How well do first-principles methods describe Ba4PtTi2O10 (Cmce)?

Volume: calculated: GGA-PBEsol 14.61 Å³/atom; PET-MAD-S 1.6 (machine-learned potential) 14.98 Å³/atom; r²SCAN 14.98 Å³/atom | expt.: 14.81 Å³/atom (diffraction)